First-principles data

compound & space group & system & experiment & theory & remark & result \\
\hline
YTeI & No. 59 & - & - & HSE06+D3 & - & calculated band gap E_g 2.1 eV \\
C15 NbCo2 & No. 227 & [111] axis strained by +3%, remaining dimensions unchanged & - & r2SCAN-L & - & average DOS within approximately ±0.2 eV of the Fermi level 1.663 states/eV per atom; strain energy 12.86 meV atom⁻¹; uniaxial stress σ (positive in tension) 11.27 GPa \\
α-ZnP2 & P43212 & +4.5% shear strain between [001] and [100] & - & DFT (PBEsol) & - & strain energy 5.708 meV atom⁻¹; shearing stress (τ) 2.096 GPa \\
Ag2TeBr6 & No. 148 & - & - & DFT-LDA & without LO-TO splitting & ω_max(Γ) 181 cm^-1 \\
Mo2BSn & No. 194 & - & - & PET-OMat-S (machine-learned potential) & - & frequency of the lowest Γ-point optical mode (negative values denote imaginary frequencies) 68.26 cm^-1 \\
CdGaSbTe & No. 160 & - & - & PET-OMAD-S (machine-learned potential) & - & volume 31 Å^3/atom \\
Na2CaSnSTe3 & No. 8 & (100)-plane biaxial strain: +2% & - & r2SCAN meta-GGA & - & volume 38 Å^3/atom \\
ZrPdP & No. 189 & - & - & optB86b-vdW & doubtful: it includes the strain energy of another functional's geometry & formation energy from the elements -1.1 eV/atom \\
MgBe3Se4 & No. 215 & - & - & DFT (PBEsol) & - & static dielectric constant ε_0 8 \\
NbMo2C & No. 63 & lattice fixed to that of NbV2C & - & HSE06 hybrid DFT & - & average DOS within approximately ±0.2 eV of the Fermi level 0.419 states/eV per atom \\
Al5P2As3 & No. 119 & P = 3 GPa & - & GFN1-xTB (tight binding) & - & volume 21 Å^3/atom \\
β-Sn & - & (110)-plane biaxial strain: +2% & unstrained Sn (I41/amd): volume = 27.06 Å³/atom (298 K, diffraction) & DFT-LDA & - & volume 27 Å^3/atom \\